First-principles data

trigonal Al$_2$BaBe$_2$HfO$_8$ (space group No. 147) by HSE06 hybrid DFT -> calculated least direct gap 6.42 eV, density 5.71 g/cm³, energy above competing phases 106 meV/atom
monoclinic FeMnO$_5$P (space group No. 15) by r2SCAN+U -> largest atomic moment 4.17 μB, magnetisation 0.00 T, lead of parallel spins over the best other order -117.1 meV per magnetic atom
K2Be5H12 (space group Cm) by HSE06 hybrid DFT -> calculated least direct gap 3.93 eV
tetragonal Co$_4$LiMnSi$_2$ (space group No. 141) by r2SCAN meta-GGA -> largest atomic moment 3.00 μB, magnetisation 0.69 T, size of the spin polarisation at Fermi level 38 %, lead of parallel spins over the best other order 46 meV per magnetic atom
orthorhombic O$_5$SeZr$_3$ (space group No. 59) by r2SCAN+rVV10 -> volume 13 Å³ per atom
tetragonal Lu$_2$Pd$_4$SnZn (space group No. 123) by DFT (PBE) -> shear modulus 24 GPa, Young's modulus 67 GPa
wurtz-stannite copper zinc silicon sulfide by r2SCAN+rVV10 -> density 4.09 g/cm³, energy above competing phases -16 meV/atom, cohesive energy 4.06 eV/atom [expt.: density 3.94 g/cm³ (orthorhombic wurtz-stannite, observed)]
Al2CrVO6 (space group R3) by r2SCAN+U -> formation energy -2.9 eV per atom
cubic LiPd$_2$Sn (space group No. 225) by r2SCAN meta-GGA -> net magnetic moment 0.0 μB per atom
K4BeP2 (space group I4/mmm) by r2SCAN+rVV10 -> formation energy -0.4 eV per atom
PbAu2S2 (space group I41/amd) by HSE06 hybrid DFT -> calculated least direct gap 1.80 eV
LiCrGe2O6 (space group R3) by r2SCAN meta-GGA -> volume 9 Å³ per atom [expt.: LiCrGe2O6 (P21/c): volume 10.79 Å³/atom (295 K, diffraction)]
triclinic thallium tricyanomethanide (space group No. 2) by r2SCAN meta-GGA -> density 3.23 g/cm³, energy above competing phases 387 meV/atom, cohesive energy 5.48 eV/atom
orthorhombic Br$_3$InTl$_2$ (space group No. 38) by r2SCAN+rVV10 -> energy above competing phases 9 meV/atom
rhombohedral AlB$_2$LuO$_6$ (space group No. 148) by r2SCAN meta-GGA -> electronic permittivity by r2SCAN 3.19
monoclinic Br$_2$GaI (space group No. 12) by r2SCAN+D4 -> formation energy -0.8 eV per atom
monoclinic KSrTe$_3$U (space group No. 12) by DFT (PBE) -> net magnetic moment 0.5 μB per atom
Mn2TiO6 (space group P42/mnm) by r2SCAN meta-GGA -> net magnetic moment 0.0 μB per atom
monoclinic LaO$_6$PaRa$_2$ (space group No. 12) by HSE06 hybrid DFT -> calculated least direct gap 5.20 eV
monoclinic lithium hexafluoroaurate (space group No. 14) by r2SCAN meta-GGA -> density 5.23 g/cm³, energy above competing phases 7 meV/atom, cohesive energy 2.91 eV/atom
cubic EuGa$_3$ (space group No. 221) by r2SCAN meta-GGA -> net magnetic moment 0.0 μB per atom
trigonal OSe$_3$Th$_2$ (space group No. 164) by r2SCAN+rVV10 -> net magnetic moment 0.0 μB per atom
monoclinic Cl$_3$CrNa (space group No. 15) by r2SCAN+U -> volume 23 Å³ per atom
rhombohedral MnNi$_4$O$_5$ (space group No. 166), double counting: following, kelvin: 600 by PBEsol+DMFT at 600 K -> magnetic ions' share of the states at the poorer edge of the gap by DMFT, taken as 0 if there is no gap or a wide band sets it 0.0 %
tetragonal FeNiO$_4$Rb$_2$ (space group No. 82) by r2SCAN+U -> volume 17 Å³ per atom
monoclinic sodium cobalt silicate by DFT (PBE) -> largest atomic moment 2.34 μB, magnetisation 0.00 T, lead of parallel spins over the best other order -1 meV per magnetic atom [expt.: Na2CoSiO4 (phase not stated): ordered moment 2.7 μB (for Co, 1.2 K)]
Ta2CCl2 (space group R-3m) by r2SCAN+rVV10 -> calculated band gap 0.0 eV
Tm2ScAs2 (space group P4/mbm) by DFT (PBE) (remark: 4f moments left out) -> net magnetic moment 0.0 μB per atom
orthorhombic FeNbP (space group No. 62) by r2SCAN meta-GGA -> density 7.91 g/cm³, cohesive energy 5.61 eV/atom, states at Fermi level 0.257 per eV per atom
tetragonal Al$_2$Na$_4$O$_{13}$Si$_4$ (space group No. 121) by r2SCAN meta-GGA -> formation energy -2.8 eV per atom
monoclinic AgCo$_3$CrSe$_5$ (space group No. 8) by r2SCAN meta-GGA -> formation energy -0.4 eV per atom
monoclinic Ge$_2$Na$_2$O$_7$Zr (space group No. 15) by DFT (PBEsol) -> calculated band gap 3.7 eV